DFT results

PBEsol predicts that 4H diamond (C) (space group P63/mmc, no. 194) has a C33 of 1279 GPa, a C44 of 479.4 GPa, a ν_VRH of 0.078, a Vickers hardness (empirical model) of 80.05 GPa, a v_L (polycrystal) of 18.08 km s⁻¹ and a polycrystalline shear wave velocity of 12.23 km s⁻¹. Measurements on C (cubic, Fd-3m) find a transverse speed of sound of 12.31 km/s (298 K, quasi-isotropic). Measurements on C (diamond, Fd-3m) find a Poisson's ratio of 0.07 (CVD) and a longitudinal speed of sound of 18.2 km/s (298 K). Measurements on C60 (fcc three-dimensional polymer) find a Vickers hardness of 70 GPa (high-pressure high-temperature polymerized, lattice constant 12.9 A).
GLLB-SC gives monoclinic Ga5AlP6 (space group Cm, no. 8) (+2% biaxial strain in the (100) plane, other dimensions held) a calculated band-gap energy of 2.3 eV.
PBE gives cubic perovskite TiSrO3 a lowest zone-center optical phonon frequency (negative if imaginary) of -139.0 cm⁻¹.
PET-OMat-S (machine-learned potential) predicts that orthorhombic ordered Sc0.5In0.5N (space group Pmmn, no. 59) has a Hill-averaged shear modulus G_H of 101.1 GPa, a VRH Young's modulus of 254.8 GPa, a ν_VRH of 0.261, a v_L (polycrystal) of 7.011 km s⁻¹, a polycrystalline shear wave velocity of 3.990 km s⁻¹ and a Θ_D (elastic) of 572.3 K.
r²SCAN gives orthorhombic Ni3Hf2Si4 (space group Cmce, no. 64) (+2% biaxial strain in the (001) plane) a DOS near E_F (about ±0.4 eV) of 0.382 states/eV per atom, a strain energy of 11.20 meV/atom and an avg. in-plane stress (+ = tension) of 6.547 GPa.
HSE06@PBE predicts that rhombohedral Al2YLuO6 (space group R32, no. 155) (at 6 GPa) has a calculated band-gap energy of 7.3 eV.
PBE+SOC predicts that an atomically thin sheet of PtS2 (+1% biaxial strain in its plane) (remark: doubtful) has an electron effective mass of 0.41 mₑ.
r²SCAN gives rock salt TiC (at 5 GPa) a unit-cell edge length a of 4.306 Å, a density ρ of 4.980 g/cm³, an avg. NN distance r_NN of 2.153 Å, a shortest Ti nearest-neighbour distance of 2.153 Å, a maximum distance from Ti to its first-shell neighbors of 2.153 Å and a dilatation ΔV/V of -1.832 %. Experimentally, TiC (Fm-3m) at ambient pressure has a = 4.32 Å and a density of 4.92 g/cm³ (298 K).
LDA gives NaCl-type SnSe (remark: doubtful: it includes the strain energy of another functional's geometry) a total energy with respect to the Pnma structure of -4.94 meV/atom.
MACE-MPA-0 (machine-learned potential) gives GaAlO3 (space group Pm-3m) (on the lattice of InAlO3) a v_L (polycrystal) of 7.170 km s⁻¹, a polycrystalline shear wave velocity of 3.895 km s⁻¹ and a Θ_D (elastic) of 592.4 K.
PBE gives tetragonal ordered Ba0.5Sr0.5RuO3 (space group P4/mmm, no. 123) (+1% uniaxial strain along [110]) a DOS near E_F (about ±0.2 eV) of 0.463 states/eV per atom, a spin polarisation near the Fermi level of -3.55 %, a largest local magnetic moment (spin contribution) of 1.009 Bohr magnetons, a strain energy of 0.812 meV/atom and a σ_uniaxial (tensile > 0) of 2.100 GPa.
PBEsol predicts that hcp Hf (space group P63/mmc) has a DOS near E_F (about ±0.2 eV) of 0.813 states/eV per atom and a mean Fermi speed of 3.798 10⁵ m/s.
SCAN gives B1 YN (+1.6% biaxial strain in the (001) plane, other dimensions held) a strain energy of 10.55 meV/atom and an avg. in-plane stress (+ = tension) of 6.181 GPa.
PET-OMAD-S (machine-learned potential) predicts that trigonal VWZrC3 (space group P3m1, no. 156) has a Hill-averaged shear modulus G_H of 170.9 GPa, a VRH Young's modulus of 427.2 GPa, a C11 of 502.4 GPa, a C12 of 165.7 GPa, a C13 of 192.8 GPa and a C33 of 458.3 GPa.
GW (G0W0@PBE) predicts that löllingite (FeAs2) has a calculated band-gap energy of 0.4 eV. In experiments on it, the band gap is 0.22 eV (298 K).
PBE gives NbPt3S6Se2 (space group P2/m) (at 2 GPa) (remark: doubtful) a DOS near E_F (about ±0.4 eV) of 0.362 states/eV per atom.
r²SCAN gives Nb3CrN4 (space group C2/m) (remark: not the ground state) a calculated band-gap energy of 0.0 eV.
r²SCAN predicts that orthorhombic ordered In0.5Al0.25Ga0.25P0.75As0.25 (space group Pmm2, no. 25) (at 2 GPa) has a low-frequency dielectric constant of 12.
HSE06@PBE gives an atomically thin sheet of GaS an ionization energy of 6.8 eV.
PBEsol predicts that trigonal YOF (started as R-3m) has a total energy with respect to the P4/nmm structure of -11.97 meV/atom.
r²SCAN gives Zr2Al3C4 (space group P63/mmc) (+3% shear strain between [0001] and [11-20]) a DOS near E_F (about ±0.4 eV) of 0.105 states/eV per atom, a strain energy of 5.909 meV/atom and a shearing stress (τ) of 5.282 GPa.
MACE-MPA-0 (machine-learned potential) predicts that L10 AgAu (space group P4/mmm, no. 123) (+1.5% uniaxial strain along [100]) has a V/N of 18 Å³/atom.
PBEsol gives hexagonal SnCo2Au (space group P-6m2, no. 187) a heat of formation of 0.3 eV per atom.
PBE predicts that GaAl7N8 (space group P3m1) (at 1.5 GPa) has an electron effective mass of 0.31 mₑ.
PBE predicts that a sheet of W2Se3Te (-1% biaxial strain in its plane) has an avg. NN distance r_NN of 2.572 Å, a thickness between the outermost atoms of 3.592 Å, a shortest Te nearest-neighbour distance of 2.720 Å and a maximum distance from Te to its first-shell neighbors of 2.721 Å.
PBE gives tetragonal spinel V2ZnO4 a DOS near E_F (about ±0.4 eV) of 0.580 states/eV per atom and a largest local magnetic moment (spin contribution) of 1.452 Bohr magnetons. Experiment gives it an ordered moment of 0.65 μB (for V, 1.8 K, neutron powder diffraction).
RPBE+D3 gives 4H-SiC (+2% uniaxial strain along [11-20]) (remark: without LO-TO splitting) a highest optical phonon frequency at Γ of 898 cm⁻¹. As measured, unstrained SiC (3-layer polytype, F-43m) has a highest zone-centre phonon of 795 cm⁻¹ (Raman).
LDA predicts that VTi2MoSi8 (space group P4/mmm) has a density ρ of 4.906 g/cm³, an avg. NN distance r_NN of 2.564 Å, a unit-cell edge length a of 3.144 Å, a unit-cell edge length c of 16.00 Å and an average of the 10 shortest interatomic distances from the Ti site of 2.652 Å.
r²SCAN gives fluorite-type SnO2 (space group Fm-3m) a density ρ of 7.694 g/cm³. Experimentally, SnO2 (tetragonal, P42/mnm) has a density of 6950 kg/m³ (293 K).
r²SCAN gives monoclinic NaOH (+2.25% biaxial strain in the (010) plane, other dimensions held) (remark: doubtful) a hole conductivity effective mass (directional harmonic mean) of 1.476 mₑ.
PBE predicts that tetragonal Ni2Fe2Mn (space group P4/mmm, no. 123) (-2.25% uniaxial strain along [001], other dimensions held) (remark: doubtful) has a magnetic moment of 1.1 μB/atom.
LDA gives orthorhombic VW2ZrSi4 (space group Pmm2, no. 25) (at 4 GPa) a DOS near E_F (about ±0.2 eV) of 0.522 states/eV per atom.